Computed values

RbMoRuAs2 [I-4m2]; PBE; DOS near EF (about ±0.2 eV): 0.604 states/eV per atom
PtTe [R-3m], +2% (0001) biaxial strain; PBEsol; DOS near EF (about ±0.2 eV): 0.497 states/eV per atom; average electron speed at the Fermi level: 7.874 10⁵ m/s
RuCoGeSi [Pmn21]; PBEsol; DOS near EF (about ±0.2 eV): 0.605 states/eV per atom; electron spin polarization in an energy window around EF: -15.55 %; largest on-site spin moment: 0.469 μB
YGaTe2H2 [Pmm2]; PBEsol; DOS near EF (about ±0.2 eV): 0.198 states/eV per atom
Co [Fm-3m]; LDA; DOS near EF (about ±0.2 eV): 1.096 states/eV per atom; average electron speed at the Fermi level: 3.947 10⁵ m/s; electron spin polarization in an energy window around EF: -73.54 %; arithmetic mean of the Voigt and Reuss shear moduli: 124.4 GPa; E_VRH: 323.1 GPa; c11: 368.3 GPa [measured: Young's modulus = 199.7 GPa (β (fcc), 298 K), C11 = 225 GPa (298 K); Co (P63/mmc): shear modulus = 80 GPa (298 K)]
PtPd3SiGe3 [Pm], -1% (001) biaxial strain; PBE; DOS near EF (about ±0.2 eV): 0.270 states/eV per atom; elastic strain energy: 1.892 meV atom⁻¹; average in-plane stress (σxx + σyy)/2 (tensile > 0): -1.916 GPa
ZrNbN2 [P4/mmm], +0.5% (001) biaxial strain; PBEsol; DOS near EF (about ±0.2 eV): 0.440 states/eV per atom; elastic strain energy: 1.119 meV atom⁻¹; average in-plane stress (σxx + σyy)/2 (tensile > 0): 3.312 GPa
Pt2Ni2GeSi3 [Pm], -1.5% strain applied along the [100] axis; PBE; DOS near EF (about ±0.2 eV): 0.268 states/eV per atom; elastic strain energy: 1.920 meV atom⁻¹; uniaxial tensile stress (negative in compression): -2.737 GPa
NiAs-type titanium arsenide; PBEsol; DOS near EF (about ±0.2 eV): 0.847 states/eV per atom; average electron speed at the Fermi level: 2.609 10⁵ m/s
Fe5Co2Pd2Ni [Amm2], -2% strain applied along the [100] axis; PBEsol; DOS near EF (about ±0.2 eV): 0.838 states/eV per atom; electron spin polarization in an energy window around EF: -61.67 %; largest on-site spin moment: 2.763 μB; elastic strain energy: 2.764 meV atom⁻¹; uniaxial tensile stress (negative in compression): -3.545 GPa
YNbSi4 [I4/mmm]; PBEsol; DOS near EF (about ±0.2 eV): 0.574 states/eV per atom
PbZn4Se5 [I4/mmm], in the unit cell of PbSn4Se5; rev-vdW-DF2 (remark: doubtful); DOS near EF (about ±0.2 eV): 0.256 states/eV per atom
NaLaVO4 [I4mm], [001], [100] shear strain component = +1.8%; LDA; DOS near EF (about ±0.2 eV): 0.502 states/eV per atom; electron spin polarization in an energy window around EF: 83.63 %; largest on-site spin moment: 0.650 μB
Pt4Ni2Ge3 [Amm2], -1% strain applied along the [001] axis; PBEsol; DOS near EF (about ±0.2 eV): 0.265 states/eV per atom; elastic strain energy: 0.315 meV atom⁻¹; uniaxial tensile stress (negative in compression): -0.795 GPa
HfMoSi [F-43m], in the unit cell of HfCoSi; PBE (remark: doubtful); DOS near EF (about ±0.2 eV): 0.401 states/eV per atom
TaNbN2 [Pmm2]; LAK; DOS near EF (about ±0.2 eV): 0.031 states/eV per atom